r2SCAN+rVV10 predicts that the (310) surface of CdZn3Te4 [P-43m] (remark: perhaps lowered by a distortion) has a surface energy of 0.51 J m⁻².

r2SCAN+U predicts that AgCrO$_4$ [Pnma] has a calculated density of 4.38 g cm⁻³ and an energy relative to the most stable decomposition products of 18 meV per atom.

r2SCAN meta-GGA predicts that RbAl$_6$Si$_2$F$_{27}$ [C2] has a magnetic moment of 0.00 Bohr magnetons per atom.

r2SCAN meta-GGA gives K$_2$CuVSe$_4$(001) [Fddd] a valence band maximum below the vacuum level of 4.35 eV.

r2SCAN meta-GGA predicts that AlHf$_4$N$_3$ [P$\bar{6}$m2] has a magnetic moment of 0.00 Bohr magnetons per atom.

HSE06 hybrid DFT gives orthorhombic perovskite strontium hafnate [Pnma] a calculated minimum direct energy gap of 5.86 eV, a calculated density of 7.64 g cm⁻³ and an energy relative to the most stable decomposition products of -46 meV per atom. In experiments on it, the density is 7.6 g/cm³ (orthorhombic perovskite). In experiments on SrHfO3 (Pnma), the band gap is 6.1 eV (film, spectroscopic ellipsometry).

r2SCAN meta-GGA gives Hf3Os4Ga [Im-3m] an average volume per atom of 16.2 Å3/atom.

HSE06 hybrid DFT predicts that La$_5$YTi$_6$Sb$_6$O$_{36}$ [C2] has an average volume per atom of 13.3 Å3/atom.